| Compound | Space group | Case | measured | Method | Remark | Result |
|---|---|---|---|---|---|---|
| Pb4Sn4Se2TeS5 | Pm, no. 6 | - | - | r²SCAN | - | reflectance at 589 nm 54.31 %; refractive index at 589 nm 5.189; extinction coefficient at 589 nm 2.669; refractive index at 193 nm 0.934; extinction coefficient at 193 nm 1.698 |
| Ni3ZnAl2 | P4/mmm, no. 123 | - | - | GGA-PBEsol | without LO-TO splitting | top optical phonon 350 cm-1 |
| Lu2MoO6 | I-42m, no. 121 | (101) face, d_slab = 7.7 Å | - | HSE | - | calculated band gap 4.96 eV |
| TiTaMo2 | Cmcm | (001) surface, 9.0 Å film | - | EAM (force field) | - | surface energy 1.93 J/m2 |
| SiO2 | P1 | Cd substituting for Si (site 2 of 4), 1 in 8 | - | GGA-PBEsol | - | substitution energy 10.23 eV |
| Fe2Co2Ge | R-3m, no. 166 | (0001) face, d_slab = 8.2 Å | - | GGA-PBEsol | - | surface energy 2.55 J/m2 |
| VNbO4 | C2/m, no. 12 | (001) face, d_slab = 12.5 Å | - | AM05 | - | net moment 0.33 μB/atom |
| Rb2ZrCl4Br2 | I4/m, no. 87 | (101) face, d_slab = 17.9 Å | bulk Rb2ZrCl4Br2 (alloy, Fm-3m): optical gap 3.78 eV (optical band gap) | r²SCAN | - | calculated band gap 3.65 eV |